According to r²SCAN, InSi$_{4}$P in C2 has an average volume per atom of 23 Å³/atom.

According to r2SCAN+rVV10, AgInSi$_{2}$Sb$_{4}$ in I-42m has a formation enthalpy of 0.1 eV/atom.

At the r2SCAN+rVV10, with independent particles level, ThTc$_{3}$C in Pm-3m shows an imaginary refractive index k of the film at 365 nm of 2.48 and a n$_{film}$(365 nm) of 3.91.

At the r²SCAN level, SrAg$_{2}$GeS$_{4}$ in I-42m shows an average volume per atom of 23 Å³/atom.

At the r2SCAN+rVV10 level, MgHg$_{3}$Se$_{4}$ in P-43m shows a ρ of 6.93 g/cm3, an energy relative to competing phases of 37 meV per atom and a cohesive energy of 2.38 eV/atom.

According to r²SCAN, Hf$_{3}$B$_{2}$O (0001) in P3m1 has a surface energy of 1.3 J m-2.

At the strained cells' stresses (r2SCAN+rVV10) level, Ba$_{3}$BiN in R-3m (temperature: 600, bands: hse06, carriers: holes, doping: 19) shows a longitudinal elastic modulus (AMSET input) of 56 GPa.

At the r2SCAN+rVV10 level, Cs$_{7}$Tl$_{6}$In$_{5}$ in R3c shows a compression modulus of 11 GPa.

According to r2SCAN+rVV10, Be$_{2}$SiC$_{2}$ in Ibca has a shear modulus of 184 GPa and a Young's modulus E of 424 GPa.

According to HSE, Sr$_{2}$CaWO$_{6}$ in P2$_{1}$/c has a formation enthalpy of -2.8 eV/atom.

According to r²SCAN, DyNi3Al9 in R32 has an average volume per atom of 16 Å³/atom.

At the HSE06+D3 level, KInI2 in Pnma shows a magnetic moment per atom of 0.0 μB per atom.

According to HSE, MgCd$_{5}$As$_{4}$ in Pmmn has a calculated direct gap E$_{g}$^dir of 0.34 eV.

According to r²SCAN, LuB$_{3}$O$_{6}$ in Cc has an average volume per atom of 10 Å³/atom.

At the HSE06+D3 level, BONH2 in P21/c shows a calculated E$_{g}$ of 6.0 eV.

At the r2SCAN+rVV10 with independent particles and HSE06's gap, where absorption reaches 1 per μm level, Zn$_{4}$Ga$_{2}$Te$_{5}$ in I4$_{1}$/amd (gap: HSE06, wavelength: 918, thickness: 500) (remark: 0.80 eV above the gap) shows an optical absorption edge taken at α = 1 μm⁻¹ of 1.43 eV.

At the r²SCAN level, HoAu in Cmcm (remark: 4f levels left out) shows a calculated E$_{g}$ of 0.0 eV.

According to HSE, TaCu3Po4 in Fmm2 has a calculated direct gap E$_{g}$^dir of 1.68 eV.

According to r2SCAN+U, NaBiFeTaO$_{6}$ in R3 has an average volume per atom of 12 Å³/atom.

At the the Bethe-Salpeter equation (on r2SCAN's bands) level, Ruddlesden-Popper Ba$_{2}$ZrO$_{4}$ shows a lowest singlet exciton binding energy from the Bethe–Salpeter equation of 0.472 eV, an energy of the first bright exciton relative to the lowest singlet exciton of 240 meV, an energy difference ΔE between the first non-dark singlet state and the lowest singlet state of 93 meV, a total oscillator strength f$_{tot}$ of the first bright exciton of 0.91 per nm³, an oscillator strength of the first bright exciton along its strongest polarization direction of 1.4 per nm³ and an exciton singlet–triplet splitting of 6.7 meV.

At the PBE0 level, SrAcGaTiO$_{6}$ in R3 (no spin) shows a calculated E$_{g}$ of 5.7 eV.

According to Boltzmann equation in r2SCAN+rVV10, LaY$_{3}$Rh$_{3}$PtSbTe$_{3}$ in P6$_{3}$mc (remark: without scattering by electrons; metallic, and in good metals electrons carry most of the heat; the lattice part leaves out scattering by electrons, so may be too high) has a ratio of largest to smallest principal lattice thermal conductivity at room temperature from the phonon Boltzmann equation at the r²SCAN level of 1.94, a r2SCAN BTE phonon thermal conductivity κ$_{ph}$ in the direction of poorest heat conduction at room temperature of 1.34 W/mK and a lattice thermal conductivity (κ$_{xx}$ + κ$_{yy}$ + κ$_{zz}$)/3 at room temperature (r2SCAN, BTE) of 2.18 W/mK.

According to r2SCAN+rVV10, Y$_{3}$N$_{2}$ in R-3m has a ρ of 5.34 g/cm3, an energy relative to competing phases of 32 meV per atom, a cohesive energy of 6.12 eV/atom and a density of states at the Fermi level of 0.39 per eV per atom.

According to r²SCAN, SnCaN2 in Fd-3m, cubic has a calculated E$_{g}$ of 2.1 eV. In the lab, SnCaN2 (R-3m) shows a band gap of 2.3 eV (UV-vis diffuse reflectance).

According to r²SCAN, rock-salt CdTe in Fm-3m (no spin) has a formation enthalpy of -0.4 eV/atom. As measured, CdTe (zincblende, F-43m) has a formation enthalpy of -22.1 kcal/mol, or -0.479 eV/atom.

At the r²SCAN level, ZrNbN$_{2}$ in I4$_{1}$/amd shows a formation enthalpy of -1.5 eV/atom.

According to HSE, CuBe$_{3}$GaO$_{5}$ in R3m has a calculated E$_{g}$ of 3.8 eV.

At the r2SCAN+rVV10 level, CsYO$_{2}$ in R-3m shows an average volume per atom of 18 Å³/atom.

According to HSE, LaAlWO$_{6}$ in P312 has an average volume per atom of 13 Å³/atom.

According to a thermal average over PBEsol's bands (fitted to HSE06's), YInN2 in R-3m (carriers: electrons) has an electron conductivity mass m*$_{c}$ from the HSE06 band structure of 0.213 m0.

According to r²SCAN, Nb6GeSb in Pm-3 has a compression modulus of 182 GPa.

At the r²SCAN level, Hf2Co2SnSb in I-42d shows an average volume per atom of 19 Å³/atom.